Simulation summary

At the r²SCAN+rVV10 level, Ge2S3Te (space group P3m1) (remark: without LO-TO splitting) shows a top zone-centre optical mode of 395 cm⁻¹.
At the DFT-r2SCAN level, ZnPd2Cu intermetallic (space group Fm-3m) ((110) biaxial strain, ε = +0.8%) (remark: without LO-TO splitting) shows a top zone-centre optical mode of 212 cm⁻¹.
At the DFT-PBEsol level, VRh (space group Cmmm) (remark: without LO-TO splitting) shows a top zone-centre optical mode of 310 cm⁻¹.
At the DFT-HSE06 level, SnSi3 (space group Cm) (remark: without LO-TO splitting) shows a top zone-centre optical mode of 499 cm⁻¹.
At the MACE-MPA-0 (machine-learned potential) level, Y2SeH4 (space group R-3m) (at the lattice parameters of Y2SH4) (remark: without LO-TO splitting) shows a top zone-centre optical mode of 1226 cm⁻¹.
According to DFT-PBEsol, SrPdCu4 intermetallic (space group P-6m2) (remark: without LO-TO splitting) has a top zone-centre optical mode of 249 cm⁻¹.
At the DFT (LDA) level, C (space group R-3m) (remark: doubtful: the k-mesh, or the interpolation on it, may be too coarse; without LO-TO splitting) shows a top zone-centre optical mode of 1608 cm⁻¹. When C (diamond, Fd-3m) is measured, the highest zone-centre phonon is 1332 cm⁻¹ (single crystal, Raman).
At the DFT-HSE06 level, Co5Si (cobalt silicide) (space group Cmmm) (remark: doubtful; without LO-TO splitting) shows a top zone-centre optical mode of 324 cm⁻¹.
According to DFT-r2SCAN, BiSbIn2O6 (space group Pmn2_1) (under uniaxial strain of -1% in the [001] direction) (remark: without LO-TO splitting) has a top zone-centre optical mode of 571 cm⁻¹.
According to PET-OMat-S (machine-learned potential), InP (space group P42/mnm) (remark: without LO-TO splitting) has a top zone-centre optical mode of 333 cm⁻¹. Experiment gives InP (zinc blende, F-43m) a highest zone-centre phonon of 302 cm⁻¹ (confocal micro-Raman).
At the DFT-r2SCAN level, AuAlF6 (gold aluminum fluoride) (space group R-3) (remark: doubtful: the cells may be in different spin or electronic states, so their differences needn't come from the stated change; without LO-TO splitting) shows a top zone-centre optical mode of 593 cm⁻¹.
At the DFT-PBEsol level, KBaAs (space group P63/mmc) (remark: without LO-TO splitting) shows a top zone-centre optical mode of 145 cm⁻¹.